Simulation summary

Crystal, Symmetry, Case, experiment, Functional, Remark, Result
CdPdSr2, No. 123, -, -, AM05, -, density of states N(E) averaged over approximately EF ± 0.2 eV 0.590 states/eV per atom
Ag6Si, No. 123, -, -, BEEF-vdW, -, density of states N(E) averaged over approximately EF ± 0.2 eV 0.325 states/eV per atom
MgPt4ZnZr2, No. 166, -, -, DFT (PBEsol), -, density of states N(E) averaged over approximately EF ± 0.2 eV 0.530 states/eV per atom
Nb7Ru, No. 229, +3% uniaxial strain along [001], -, mBEEF, -, density of states N(E) averaged over approximately EF ± 0.2 eV 1.034 states/eV per atom
NbWRuNi5, Pmm2, -, -, DFT (PBEsol), -, density of states N(E) averaged over approximately EF ± 0.2 eV 1.239 states/eV per atom
MnPtSn, No. 216, on the lattice of UPtSn, "unstrained MnPtSn (cubic half-Heusler, F-43m): ordered moment = 3.52 μB (for Mn, 2 K, powder neutron diffraction)", r²SCAN+SOC, -, density of states N(E) averaged over approximately EF ± 0.2 eV 0.597 states/eV per atom; maximum local spin moment 4.313 μ_B; largest magnitude of the atomic orbital moment μL 0.008 μ_B
Ag4CuAl3, P2/m, -, -, DFT (r2SCAN), -, density of states N(E) averaged over approximately EF ± 0.2 eV 0.255 states/eV per atom; Hill Young's modulus EH 98.79 GPa
Sn3Te, No. 123, -, -, PBEsol+D3(BJ), doubtful, density of states N(E) averaged over approximately EF ± 0.2 eV 0.491 states/eV per atom; average Fermi velocity 7.704 10⁵ m/s